DFT results

CHGNet 0.3.0 (machine-learned potential) gives L21 Ni2MnIn an average volume per atom of 13.9 Å3/atom. In the lab, it shows a volume of 13.96 Å³/atom (diffraction).

PET-OMat-S (machine-learned potential) predicts that Cu3Pd5Sn3 (Cm) has an average volume per atom of 16.0 Å3/atom.